DFT results

Calculations on CoAl4 (No. 87) (+0.8% uniaxial strain parallel to [001]) with DFT-PBEsol yield a density of states within about 0.2 eV of the Fermi level of 0.474 states/eV per atom, an energy relative to the unstrained cell of 0.413 meV/atom and a uniaxial stress, positive in tension of 1.185 GPa.

Calculations on a free-standing 2D crystal of VS2 with DFT (r2SCAN) yield a mean in-plane Young's modulus of the sheet of 99.87 N/m and a largest spin moment on one atom of 0.931 μB.

With DFT-PBE, we obtain for wurtzite AlSb (shear strain of +1.5% between the [11-20] and [0001] directions) (remark: doubtful) a mean electronic relative permittivity of 11.81. Measurements on unstrained AlSb (zincblende, F-43m) find an electronic permittivity of 10.24 (from refractive index).

With PET-OMAD-S (machine-learned potential), we obtain for ScInAlN3 (No. 107) (+1% uniaxial strain parallel to [110]) an energy relative to the unstrained cell of 0.909 meV/atom and a uniaxial stress, positive in tension of 2.534 GPa.

With DFT-PBEsol, we obtain for Fe5CoNi2B8 (No. 6) a net magnetic moment of 0.23 μB/atom.

Calculations on ordered FeSn0.25Si0.75 (No. 146) (+0.5% uniaxial strain parallel to [0001]) with DFT-PBE yield a density of states within about 0.2 eV of the Fermi level of 0.834 states/eV per atom, a spin polarisation near the Fermi level of -74.47 %, a largest spin moment on one atom of 1.522 μB, an energy relative to the unstrained cell of 0.199 meV/atom and a uniaxial stress, positive in tension of 1.191 GPa.

Calculations on α-cristobalite SiO2 with DFT-PBE yield a volume of 15.4 Å³/atom. Experimentally, it has a volume of 14.11 Å³/atom (10 K, diffraction).

With WC, we obtain for Cu2Sb-type Mn2Sb (remark: not the ground state) a density of states within about 0.2 eV of the Fermi level of 0.909 states/eV per atom, a spin polarisation near the Fermi level of -18.08 % and a largest spin moment on one atom of 3.682 μB. As measured, it has an ordered moment of 2.13 μB (Cu2Sb type, for Mn, site M(I)).

With DFT-PBE, we obtain for Sr3Dy2CoCd4 (No. 123) a lattice constant a of 3.833 Å and a lattice constant c of 19.56 Å.

With DFT-PBE, we obtain for Al2AsSb (P3m1) a volume of 26.7 Å³/atom.

Calculations on Ge2ZrNbO6 (No. 25) (external pressure of 3 GPa) with DFT-PBEsol yield a density of states within about 0.2 eV of the Fermi level of 0.225 states/eV per atom.

With HSEsol, we obtain for a free-standing 2D crystal of Sb2Te3 (strained -3% along both in-plane axes) an ionization energy of 4.95 eV.

Calculations on GeZr3O8 (No. 21) with MACE-MPA-0+D3(BJ) (machine-learned potential) yield a shear modulus (Hill average) of 39.55 GPa and a Young's modulus (Hill average) of 109.7 GPa.

With DFT-PBE, we obtain for Fe9Co7 (No. 221) (-2.4% uniaxial strain parallel to [110]) a volume of 11.4 Å³/atom.

With HSE06@PBE, we obtain for ordered Ge1.5Si1.5N4 (No. 146) (cell parameters taken from Zr3Si3N8) a theoretical smallest direct gap of 1.856 eV.

With LAK, we obtain for ordered Sn0.5Si0.5O2 (No. 30) (remark: doubtful: it relaxed to a cell whose proportions differ from the given one's by over 8%) a mean electron effective mass of 0.33 m_e.